Computed values

According to PW91, InAlAs2 (No. 160) has a theoretical maximum gap around the Fermi energy of 0.508 eV and a theoretical energy separation between the highest filled and lowest empty states of 0.508 eV.
According to HSE06, the v_Se^0 defect (site 2 of 4) in WMoS2Se2 (No. 156) (36 atoms per supercell) has a theoretical maximum gap around the Fermi energy of 0.946 eV and a theoretical energy separation between the highest filled and lowest empty states of 0.946 eV. In experiments on WMoS2Se2 (alloy, P63/mmc), the optical gap is 1.74 eV (nanostructure, UV-Vis absorbance).
According to r2SCAN, Mg5ZnO6 (Cmmm) has a theoretical maximum gap around the Fermi energy of 3.583 eV and a theoretical energy separation between the highest filled and lowest empty states of 3.583 eV.
According to PBE0, the S_Cl defect in Ba2PCl (No. 166) (sublattice concentration 1/7) (remark: doubtful) has a theoretical maximum gap around the Fermi energy of 1.671 eV.